Simulation summary

We ran r2SCAN+rVV10 on Li2FeCoP2 (P-4m2) (remark: doubtful: the average over energy may be far from the value at the Fermi level itself, and can even change the other way) and found that its density of states within about 0.2 eV of the Fermi level is 0.217 states/eV per atom.

We ran PBE on rhombohedral Ca<sub>3</sub>SiGe<sub>5</sub> (R3) (-2.4% biaxial strain in the (0001) plane, other dimensions held) and found that its density of states within about 0.2 eV of the Fermi level is 0.109 states/eV per atom, its energy relative to the unstrained cell is 13.33 meV/atom and its mean in-plane stress, positive in tension is -3.932 GPa.

When VPtTe4 (P2/m) is calculated with PBE+D3(BJ), the density of states within about 0.2 eV of the Fermi level is 0.580 states/eV per atom, the spin polarisation near the Fermi level is 45.21 % and the largest spin moment on one atom is 1.611 μB.

When hexagonal MgHfInC (P-6m2) is calculated with r2SCAN, the density of states within about 0.2 eV of the Fermi level is 0.267 states/eV per atom.

We ran PBE on ZrTa2 (I4/mmm) (+3% uniaxial strain along [001], other dimensions held) and found that its density of states within about 0.2 eV of the Fermi level is 1.268 states/eV per atom, its energy relative to the unstrained cell is 11.22 meV/atom and its uniaxial stress, positive in tension is 5.713 GPa.

When tetragonal HfNbCN (P4/mmm) is calculated with PBE+rVV10L, the density of states within about 0.2 eV of the Fermi level is 0.370 states/eV per atom and the mean Fermi velocity is 7.609 10⁵ m/s.

When hexagonal gallium(II) selenide (P6<sub>3</sub>/mmc) (+2% biaxial strain in the (11-20) plane) is calculated with WC+SOC, the density of states within about 0.2 eV of the Fermi level is 0.311 states/eV per atom.

We ran PBE on cubic Ce<sub>3</sub>Ga (Pm-3m) (at 1.5 GPa) and found that its density of states within about 0.2 eV of the Fermi level is 2.860 states/eV per atom and its mean Fermi velocity is 1.232 10⁵ m/s.

When rhombohedral HfZrCN (R3m) (-1.5% biaxial strain in the (0001) plane) is calculated with PBEsol, the density of states within about 0.2 eV of the Fermi level is 0.243 states/eV per atom, the mean Fermi velocity is 8.416 10⁵ m/s, the energy relative to the unstrained cell is 9.334 meV/atom and the mean in-plane stress, positive in tension is -8.505 GPa.

We ran rev-vdW-DF2 on trigonal NbMoSe<sub>2</sub>S<sub>2</sub> (P3m1) (-0.5% uniaxial strain along [1-100]) and found that its density of states within about 0.2 eV of the Fermi level is 0.475 states/eV per atom.

We ran r2SCAN on Rh2P (Fm-3m) (on the lattice of Rh2As) and found that its density of states within about 0.2 eV of the Fermi level is 0.358 states/eV per atom, its mean Fermi velocity is 7.881 10⁵ m/s, its shear modulus (Hill average) is 57.80 GPa, its elastic constant C11 is 339.2 GPa, its elastic constant C12 is 44.83 GPa and its elastic constant C44 is 27.23 GPa.

When a sheet of LuNbSe4 (+1.5% uniaxial strain in its plane, at right angles to a shortest lattice vector) is calculated with PW91, the density of states within about 0.2 eV of the Fermi level is 0.153 states/eV per atom.

We ran r2SCAN+rVV10 on Ga2AlPSb2 (P3m1) (+2.25% biaxial strain in the (0001) plane, other dimensions held) and found that its density of states within about 0.2 eV of the Fermi level is 0.038 states/eV per atom.

When rhombohedral ScAlP<sub>2</sub> (R-3m) is calculated with PBE, the density of states within about 0.2 eV of the Fermi level is 0.137 states/eV per atom.

We ran PBEsol on cubic Co<sub>3</sub>RhAl<sub>4</sub> (Im-3m) (-0.75% biaxial strain in the (110) plane) and found that its density of states within about 0.2 eV of the Fermi level is 0.402 states/eV per atom.

When orthorhombic Zn<sub>3</sub>CTe (Pmmm) (at 8 GPa) is calculated with PBE, the density of states within about 0.2 eV of the Fermi level is 0.203 states/eV per atom.

When hexagonal ordered Hf<sub>0.5</sub>Zr<sub>0.5</sub>N (P-6m2) (+2.25% biaxial strain in the (10-10) plane, other dimensions held) is calculated with PBEsol, the density of states within about 0.2 eV of the Fermi level is 0.281 states/eV per atom, the energy relative to the unstrained cell is 22.91 meV/atom and the mean in-plane stress, positive in tension is 13.57 GPa.

We ran PBEsol on L10 TiGa and found that its density of states within about 0.2 eV of the Fermi level is 0.698 states/eV per atom and its mean Fermi velocity is 4.232 10⁵ m/s.

When tetragonal dimanganese arsenide (P4/nmm) (-2.4% uniaxial strain along [110]) is calculated with PBEsol, the density of states within about 0.2 eV of the Fermi level is 0.668 states/eV per atom, the spin polarisation near the Fermi level is -29.08 %, the largest spin moment on one atom is 2.816 μB, the energy relative to the unstrained cell is 6.054 meV/atom and the uniaxial stress, positive in tension is -5.698 GPa. When unstrained Mn2As (P4/nmm) is measured, the ordered moment is 3.5 μB (for Mn, neutron powder diffraction).

When cubic NiZnSb (F-43m) (+0.5% uniaxial strain along [111]) is calculated with rev-vdW-DF2, the density of states within about 0.2 eV of the Fermi level is 0.368 states/eV per atom and the mean Fermi velocity is 8.592 10⁵ m/s.

We ran LDA (VWN) on rock-salt TiN (Fm-3m) and found that its density of states within about 0.2 eV of the Fermi level is 0.404 states/eV per atom and its mean Fermi velocity is 7.293 10⁵ m/s.

When MoReSe4 (P-6m2) is calculated with PW91, the density of states within about 0.2 eV of the Fermi level is 0.546 states/eV per atom, the spin polarisation near the Fermi level is 20.45 % and the largest spin moment on one atom is 0.442 μB.

We ran PW91 on orthorhombic hafnium digermanide (Cmcm) (+3% shear strain between [010] and [001]) and found that its density of states within about 0.2 eV of the Fermi level is 0.243 states/eV per atom.

We ran PBEsol on tetragonal ZrSiN<sub>2</sub> (P4/mmm) and found that its density of states within about 0.2 eV of the Fermi level is 0.418 states/eV per atom and its mean Fermi velocity is 7.169 10⁵ m/s.

We ran PBEsol on germanium-II and found that its density of states within about 0.2 eV of the Fermi level is 0.393 states/eV per atom, its mean Fermi velocity is 13.64 10⁵ m/s and its energy relative to the diamond structure is 149.9 meV/atom.

We ran LDA on orthorhombic ordered WGe<sub>0.5</sub>Si<sub>1.5</sub> (Amm2) (-2.25% biaxial strain in the (001) plane) and found that its density of states within about 0.2 eV of the Fermi level is 0.143 states/eV per atom.

When hexagonal Co<sub>3</sub>Si<sub>2</sub> (P-6m2) is calculated with PBEsol, the density of states within about 0.2 eV of the Fermi level is 0.904 states/eV per atom, the spin polarisation near the Fermi level is -28.38 % and the largest spin moment on one atom is 0.550 μB.

We ran PBEsol on Si3CGe2 (P3m1) and found that its density of states within about 0.2 eV of the Fermi level is 0.138 states/eV per atom.

We ran LDA on hexagonal close-packed ruthenium metal and found that its density of states within about 0.2 eV of the Fermi level is 0.764 states/eV per atom and its mean Fermi velocity is 7.034 10⁵ m/s.

We ran PBE on In2TeS (R-3m) and found that its density of states within about 0.2 eV of the Fermi level is 0.518 states/eV per atom and its mean Fermi velocity is 6.695 10⁵ m/s.

When SbB3N4 (Pmm2) is calculated with LDA, the density of states within about 0.2 eV of the Fermi level is 0.214 states/eV per atom.

We ran revPBE on monoclinic PtNi<sub>3</sub>Si<sub>4</sub> (Pm) (at 5 GPa) and found that its density of states within about 0.2 eV of the Fermi level is 0.285 states/eV per atom.